Computed values

| Crystal | Space group | Case | Method | Result | observed |
|---|---|---|---|---|---|
| RuKO3 | Pm-3m | double counting: following, kelvin: 600 | PBEsol+DMFT at 600 K, paramagnetic | DMFT bandgap E_g in the PM phase 0.0 eV; effective mass enhancement from dynamical mean-field theory 1.7; DMFT Sommerfeld coefficient C_el/T per formula unit 14.8 mJ/(mol K²); maximum single-axis long-lived local moment of the paramagnetic phase from DMFT 0.8 Bohr magnetons; maximum DMFT instantaneous local moment √⟨m_z²⟩ 1.81 Bohr magnetons | - |
| AgInTe2 | Pna21 | - | HSE06 | calculated lowest direct bandgap 1.07 eV | AgInTe2 (I-42d): smallest direct gap 1.12 eV (300 K, absorption) |
| Fe2SiO4F | P-1 | - | r²SCAN+U | heat of formation -2.31 eV/atom | - |
| Mg(HF2)2 | P4/nbm | - | r²SCAN+rVV10 | D_calc 2.86 g/cm³; decomposition energy ΔE_d (compound minus competing phases) 73 meV atom⁻¹; energy of cohesion 3.98 eV/atom | - |
| IrMnP | Pnma | - | PBE | net magnetic moment μ 1.02 Bohr magnetons per atom | - |
| LuScB2O6 | P-31c | - | PBE | net magnetic moment μ 0.00 Bohr magnetons per atom | - |
| orthorhombic LaInO3 | Pnma | - | PBE | cell volume per atom 14.5 Å³/atom | volume 13.97 Å³/atom (295 K, diffraction) |
| Co2LiGe4 | R-3m | - | r2SCAN | heat of formation -0.05 eV/atom | - |